Q: What does r²SCAN give for hcp elemental magnesium?
A: The ρ(300 K) is 4.2 μΩ-cm.
In experiments on it, the resistivity is 4.45 μΩ cm (hexagonal, 298 K).

Task: estimate the GW (G0W0 from PBE) result for rock-salt barium monosulfide [Fm-3m, no. 225] (at 6 gigapascals).
Answer: calculated energy gap 3.14 eV
When BaS (Fm-3m) at ambient pressure is measured, the band gap is 4.0 eV.

Task: estimate the GGA-PBEsol result for rhombohedral LiS2Y [R-3m, no. 166].
Answer: arithmetic mean of the Voigt and Reuss shear moduli 32.71 GPa, polycrystalline Young's modulus (Hill) 81.27 GPa, c11 120.1 GPa, c12 33.03 GPa, c13 25.34 GPa and c33 77.50 GPa

Task: estimate the GGA-PBEsol result for MAX-phase CGeTi2 (biaxially strained by +1% in the (0001) plane).
Answer: unit-cell edge length a 3.084 angstrom, c 12.80 angstrom, theoretical density 5.683 g/cm3, mean nearest-neighbour distance 2.266 angstrom, shortest C–X distance (X in the first shell) 2.114 angstrom and longest C bond length in the first coordination shell 2.114 angstrom
In the lab, unstrained CGeTi2 (H-phase, P63/mmc) shows a density of 5.64 g/cm³ (X-ray density, X-ray diffraction). In the lab, unstrained CGeTi2 (MAX phase, P63/mmc) shows a = 3.07, c = 12.93 Å.

Task: estimate the GGA-PBE result for trigonal C2HfSi [P3m1, no. 156] (uniaxial strain ∥ [1-100]: -2.4%, transverse dimensions constant).
Answer: hole effective mass mh* harmonically averaged over directions 0.652 m₀, strain-induced change in total energy 6.872 meV atom⁻¹ and axial stress under uniaxial loading (tensile positive) -6.912 GPa

Task: estimate the r²SCAN result for tetragonal CuIrTiW [P4mm, no. 99].
Answer: atomic volume 14.5 Å³/atom

Task: estimate the GGA-PBEsol result for tetragonal ordered Ge0.375Si0.625 [P-4m2, no. 115].
Answer: unit-cell edge length a 3.899 angstrom, c 11.02 angstrom, theoretical density 3.552 g/cm3 and mean nearest-neighbour distance 2.382 angstrom

Task: estimate the HSE06@PBE result for layered LiO2Rh (biaxially strained by -1% in the (0001) plane).
Answer: calculated energy gap 3.29 eV

Q: What does HSE03 give for c-boron monophosphide?
A: The calculated energy gap is 1.78 eV.
As measured, it has a band gap of 2.0 eV (adamantine, 300 K).

Q: What does revPBE+D3(BJ) give for tetragonal silicon(IV) oxide (SiO2) [I4_1/amd, no. 141]?
A: The atomic volume is 8.5 Å³/atom.
As measured, SiO2 (P3121) has a volume of 12.56 Å³/atom (diffraction).

Task: estimate the LDA result for zinc-blende ZnS (biaxially strained by +2.4% in the (001) plane).
Answer: hole effective mass mh* harmonically averaged over directions 0.330 m₀, strain-induced change in total energy 6.502 meV atom⁻¹ and mean in-plane stress (negative in compression) 2.277 GPa
Experiment gives unstrained ZnS (zincblende, F-43m) a hole mass of 0.59 m_e (300 K).

Task: estimate the GLLB-SC result for cubic boron nitride (BN) [F-43m, no. 216] (biaxially strained by -2% in the (110) plane).
Answer: CBM effective mass 0.39 m₀